First-principles data

crystal	symmetry	system	expt.	functional	remark	result
Ba4 Bi2 O1	I4mm	-	-	r²SCAN	-	a-axis lattice thermal conductivity at 300 K (r2SCAN, phonon BTE) 1.47 W/(m K); b-axis lattice thermal conductivity at 300 K from the Boltzmann transport equation with r2SCAN 1.47 W/(m K); c-axis phonon thermal conductivity κph at T = 300 K (Boltzmann transport equation, r²SCAN meta-GGA) 0.71 W/(m K); mean free path above which phonons carry half of the heat at 300 K (Boltzmann transport, r²SCAN) 13.9 nm; Tr(κL)/3 of the isotopically pure material at 300 K (BTE, r2SCAN functional) 1.22 W/(m K); proportion of heat-carrying phonon scattering due to four-phonon interactions in an r2SCAN BTE calculation at 300 K 13.4 %
BaY2CoO5	Pnma	-	-	r²SCAN+U	-	computed Eg 2.7 eV
Ga3 Pd2	P3̄m1	spin polarization neglected	-	r²SCAN	-	crystal density 8.63 g/cm^3; cohesive energy (E_coh) 3.88 eV/atom; N(EF) 0.28 per eV per atom
Cd2 Cl5 Cs1	P2₁/m	spin polarization neglected	-	r²SCAN+rVV10	-	crystal density 3.96 g/cm^3; cohesive energy (E_coh) 2.87 eV/atom
Ga1 Sb3 Ti2	P4̄m2	-	-	r²SCAN	-	incompressibility 98 GPa
Ta2 Te3	C2/m	-	volume 25.83 Å³/atom (diffraction)	vdW-DF3-opt2	-	volume per atom 26 Å³/atom
Y2SiCl2	R-3m	-	-	r²SCAN+D4	-	incompressibility 26 GPa
Ga1 Mn3 V2	P3̄m1	-	-	r²SCAN, for the best-conducting or the mean polarisation	above a zero of ε1 at 0.88 eV that is too damped to count	first plasmon energy Ep (best-conducting or mean polarisation) 15.88 eV
MnAuSn	F-43m	(110) surface	-	r²SCAN	-	specific surface energy 1.1 J/m2
lutetium oxysulfide	P3̄m1	-	-	HSE	-	BTE-calculated a-axis lattice thermal conductivity κL at T = 300 K at the HSE06 level 15.67 W/(m K); κL along b at 300 K (BTE, HSE06) 15.67 W/(m K); HSE06 lattice thermal conductivity κ_lat in the c direction at 300 K from the phonon Boltzmann equation 9.87 W/(m K); cutoff MFP giving half of the total lattice thermal conductivity at 300 K by the BTE with the HSE06 hybrid functional 48.2 nm; HSE06-BTE average κ_lat at 300 K with no isotope scattering 13.78 W/(m K); 4-phonon to total scattering rate ratio τ_4ph⁻¹/τ_tot⁻¹ for heat-carrying modes at 300 K (HSE06) 5 %
Lu2V2O7	I-4m2	-	Lu2V2O7 (pyrochlore, Fd-3m): saturation moment per atom 0.169 μB (4.2 K)	GGA-PBEsol	-	magnetic moment per atom 0.2 Bohr magnetons per atom
B4 Mn2 Mo1	Immm	-	-	r²SCAN	-	crystal density 6.92 g/cm^3; formation energy ΔEcp relative to the most competing phases 12 meV/atom; cohesive energy (E_coh) 5.71 eV/atom; N(EF) 0.32 per eV per atom
strontium nitride	Ia3̄	-	-	r²SCAN+rVV10	-	incompressibility 56 GPa
C1 Ti1 Zr1	C2/m	-	-	r²SCAN	-	magnetic moment per atom 0.0 Bohr magnetons per atom
Nb2 O8 Ti1 Zn1(0 1 0)	P2	-	-	r²SCAN	may be polar	specific surface energy 1.2 J/m2
As1 Mg2 P3 Sn2	C2	-	-	TASK	-	computed difference between the minimum direct gap and the fundamental gap with the TASK functional 0.02 eV
CuPt-ordered InGaP2	R3m	-	band gap 1.85 eV (CuPt-ordered, 298 K, ordered alloy, smallest gap observed)	HSE	-	computed Eg^dir 1.48 eV; crystal density 4.45 g/cm^3; formation energy ΔEcp relative to the most competing phases 40 meV/atom
K2GeSe3	P-1	-	-	r²SCAN	-	incompressibility 15 GPa
Ca1 Ir1 Sn1	Pnma	-	-	r²SCAN	-	incompressibility 98 GPa
Au1 Hf2	I4/mmm	-	-	r²SCAN	-	crystal density 15.11 g/cm^3; formation energy ΔEcp relative to the most competing phases -67 meV/atom; cohesive energy (E_coh) 5.84 eV/atom; N(EF) 0.28 per eV per atom
Ca3 La2 O12 Sb2 Sr1	P1	-	-	PBEsol, on the structure from r²SCANh, of the electrons alone, at long wavelengths	-	n_PBEsol 2.034; PBEsol birefringence 0.028
As4 Be2 Si1 Sn1(1 2 1)	I4̄	-	-	r²SCAN	-	specific surface energy 0.9 J/m2
Y3Se4	R3m	-	-	vdW-DF-cx	-	E_f -1.8 eV/atom
Sr₂MgGe₂O₇ melilite	-	-	-	the Bethe-Salpeter equation (on r²SCAN's bands, from G0W0's gap)	-	computed energy of the lowest optically active exciton (with Eg from G0W0) 5.97 eV